First-principles data

| compound | symmetry | case | method | remark | result | measured |
|---|---|---|---|---|---|---|
| KCu3S2 | C2/m | (100) surface, 6.6 Å film | LAK | - | calculated band gap 0.00 eV | bulk KCu3S2 (C2/m): band gap = 1.46 eV (powder, UV-vis absorption) |
| trigonal Al3AsSb2 | P3m1 | neutral Al vacancy (site 4 of 6), simulation box of 36 atoms | PBEsol | doubtful | M_tot per cell 0.009 μ_B; largest on-site spin moment 0.001 μ_B | - |
| rhombohedral scandium indium gallium oxide ScInGa2O6 | R3 | Al incorporated on the Ga sublattice (site 1 of 2), 1 out of 8 | optB88-vdW | doubtful: it includes the strain energy of another functional's geometry | substitutional energy -3.25 eV | - |
| orthorhombic tantalum molybdenum silicide Ta2MoSi6 | C222 | - | PBEsol | - | bulk modulus B 205 GPa | - |
| SO6I2 | C2/c | sheet, 2 layers | MACE-MPA-0+D3(BJ) (machine-learned potential) | - | cleavage energy Ecl 0.41 J/m² | - |
| monoclinic hafnium tungsten oxide HfWO5 | Cc | - | PBE | doubtful: it includes the strain energy of another functional's geometry | heat of formation -2.74 eV atom⁻¹ | - |
| trigonal indium aluminum antimonide InAlSb2 | P3m1 | - | PBEsol | - | average volume per atom 31.9 Å³/atom | - |
| tetragonal GeSi5N8 | I-4 | Ga incorporated on the Si sublattice (site 2 of 2), 1 out of 10 | PBE | - | substitutional energy 3.01 eV | - |
| 3R-MoSSe | - | 2D sheet, 1 layer thick | revTPSS | doubtful | E_vac − E_VBM 5.33 eV | - |
| orthorhombic hafnium molybdenum silicide HfMo2Si6 | C222 | - | r2SCAN | - | heat of formation -0.41 eV atom⁻¹ | - |
| tetragonal tin lead sulfide SnPbS2 | P4/mmm | (110)-oriented surface, 8.8 Å thick film | LDA | - | E_vac − E_VBM 3.98 eV | - |
| orthorhombic In2BN3 | Cmc21 | - | PBEsol | - | ρ 6.929 g/cm^3; mean distance to the closest neighbouring atom 1.777 Å; unit-cell edge length a 9.710 Å; b 5.576 Å; c lattice constant 5.001 Å; average distance d_avg from In to the 4 nearest atoms 2.162 Å | - |